Formula  Symmetry  System  Method  Remark  Result  measured
FeNi8  No. 139  -  DFT (r2SCAN)  -  volume per atom 11 Å3/atom  -
ErBiO3  Ibca  no spin  DFT (r2SCAN)  -  volume per atom 16 Å3/atom  -
rhombohedral BiFeO3  R3c  -  r²SCAN+rVV10  -  volume per atom 12 Å3/atom  volume = 12.40 Å³/atom (10 K, diffraction)
La3Mn2Sb3O14  R-3m  (11-20) surface  r²SCAN+U  may be polar  surface energy 1.2 J m-2  -